{"compound": "Ag3Zn3Ga2", "space_group": "No. 25", "method": "GGA-PBEsol", "density of states within about 0.2 eV of the Fermi level [states/eV per atom]": 0.220}
{"compound": "Hg2NI", "space_group": "No. 160", "system": "P = 2 GPa", "method": "GGA-PBE", "density of states within about 0.2 eV of the Fermi level [states/eV per atom]": 0.086}
{"compound": "ZrTi2Nb2N5", "space_group": "R3m", "system": "-2.4% uniaxial strain along [0001]", "method": "r²SCAN", "remark": "doubtful: the k-mesh, or the interpolation on it, may be too coarse", "density of states within about 0.2 eV of the Fermi level [states/eV per atom]": 0.425}
{"compound": "BaSrRu2O6", "space_group": "No. 123", "system": "(001)-plane biaxial strain: -1.5%", "method": "WC", "density of states within about 0.2 eV of the Fermi level [states/eV per atom]": 0.532}
{"compound": "Cr2TiS4", "space_group": "No. 12", "system": "-2% uniaxial deformation along [001]", "method": "GGA-PBEsol", "density of states within about 0.2 eV of the Fermi level [states/eV per atom]": 0.518, "spin polarisation near the Fermi level [%]": 26.51, "largest spin moment on one atom [μB]": 2.376, "energy relative to the unstrained cell [meV/atom]": 2.450, "uniaxial stress, positive in tension [GPa]": -2.471}
{"compound": "NiPt", "space_group": "No. 44", "method": "GGA-PBE", "density of states within about 0.2 eV of the Fermi level [states/eV per atom]": 1.520, "spin polarisation near the Fermi level [%]": -47.59, "largest spin moment on one atom [μB]": 0.807, "observed": "Ni0.5Pt0.5 (alloy, Fm-3m): ordered moment = 0.28 μB (for Ni, magnetic diffuse neutron scattering)"}
{"compound": "rock-salt ScN", "space_group": "No. 225", "system": "(001)-plane biaxial strain: +4.5%, cell clamped out of plane", "method": "PW91", "density of states within about 0.2 eV of the Fermi level [states/eV per atom]": 0.016}
{"compound": "Nb2CS2", "system": "two-dimensional crystal, uniaxially strained by +3% along a shortest lattice vector", "method": "r²SCAN", "density of states within about 0.2 eV of the Fermi level [states/eV per atom]": 0.287}
{"compound": "KNi2Se2", "space_group": "No. 139", "system": "(001)-plane biaxial strain: +2.4%", "method": "GGA-PBEsol", "density of states within about 0.2 eV of the Fermi level [states/eV per atom]": 1.038, "energy relative to the unstrained cell [meV/atom]": 4.300, "mean in-plane stress, positive in tension [GPa]": 1.488}
{"compound": "Ag2Cu3AuSn2", "space_group": "No. 6", "system": "(001)-plane biaxial strain: +1%", "method": "GGA-PBE", "density of states within about 0.2 eV of the Fermi level [states/eV per atom]": 0.292, "energy relative to the unstrained cell [meV/atom]": 1.596, "mean in-plane stress, positive in tension [GPa]": 1.406}
{"compound": "AlTiO3", "space_group": "No. 221", "system": "P = 4 GPa", "method": "DFT-LDA", "density of states within about 0.2 eV of the Fermi level [states/eV per atom]": 0.244}
{"compound": "CoAgAl", "space_group": "No. 156", "method": "GGA-PBEsol", "density of states within about 0.2 eV of the Fermi level [states/eV per atom]": 0.772, "mean Fermi velocity [10⁵ m/s]": 3.107, "spin polarisation near the Fermi level [%]": -44.37, "largest spin moment on one atom [μB]": 1.034}
{"compound": "Ti2SiGe", "space_group": "Pmmm", "system": "-3% uniaxial strain along [001]", "method": "AM05", "density of states within about 0.2 eV of the Fermi level [states/eV per atom]": 0.573}
{"compound": "RuWMo2", "space_group": "Fm-3m", "method": "GGA-PBE", "density of states within about 0.2 eV of the Fermi level [states/eV per atom]": 1.337, "mean Fermi velocity [10⁵ m/s]": 3.575, "shear modulus (Hill average) [GPa]": 86.10, "Young's modulus (Hill average) [GPa]": 233.8, "elastic constant C11 [GPa]": 362.2, "elastic constant C12 [GPa]": 229.5}
{"compound": "ZnGeN2", "space_group": "No. 187", "system": "P = 1.5 GPa", "method": "vdW-DF-cx", "density of states within about 0.2 eV of the Fermi level [states/eV per atom]": 0.379}
{"compound": "Li2TaOsO6", "space_group": "No. 146", "method": "GGA-PBEsol", "density of states within about 0.2 eV of the Fermi level [states/eV per atom]": 0.309, "spin polarisation near the Fermi level [%]": 35.77, "largest spin moment on one atom [μB]": 1.710}
{"compound": "AlBP2", "space_group": "P-3m1", "method": "DFT-LDA", "density of states within about 0.2 eV of the Fermi level [states/eV per atom]": 0.316}
{"compound": "theta-TaN", "system": "(0001)-plane biaxial strain: +1.5%", "method": "GGA-PBE", "density of states within about 0.2 eV of the Fermi level [states/eV per atom]": 0.036, "energy relative to the unstrained cell [meV/atom]": 11.62, "mean in-plane stress, positive in tension [GPa]": 11.07}
{"compound": "Co", "space_group": "No. 225", "method": "GGA-PBE", "density of states within about 0.2 eV of the Fermi level [states/eV per atom]": 1.183, "mean Fermi velocity [10⁵ m/s]": 3.708, "spin polarisation near the Fermi level [%]": -73.52, "shear modulus (Hill average) [GPa]": 103.4, "Young's modulus (Hill average) [GPa]": 267.4, "elastic constant C11 [GPa]": 296.4, "observed": "Young's modulus = 199.7 GPa (β (fcc), 298 K), C11 = 225 GPa (298 K); Co (P63/mmc): shear modulus = 75 GPa"}
{"compound": "TaC", "space_group": "No. 194", "method": "GGA-PBE", "density of states within about 0.2 eV of the Fermi level [states/eV per atom]": 0.420}
{"compound": "HfSeTe", "system": "two-dimensional crystal, in the VSeTe lattice", "method": "MS2", "density of states within about 0.2 eV of the Fermi level [states/eV per atom]": 0.822}
{"compound": "TiTaS2Te2", "space_group": "No. 187", "system": "P = 1 GPa", "method": "r²SCAN", "density of states within about 0.2 eV of the Fermi level [states/eV per atom]": 0.712}
{"compound": "TiNbRu4", "space_group": "F-43m", "system": "on the lattice of TiNbCo4", "method": "DFT-LDA", "density of states within about 0.2 eV of the Fermi level [states/eV per atom]": 0.799}
{"compound": "BaYCu2O5", "space_group": "No. 123", "method": "GGA-PBEsol", "density of states within about 0.2 eV of the Fermi level [states/eV per atom]": 0.479}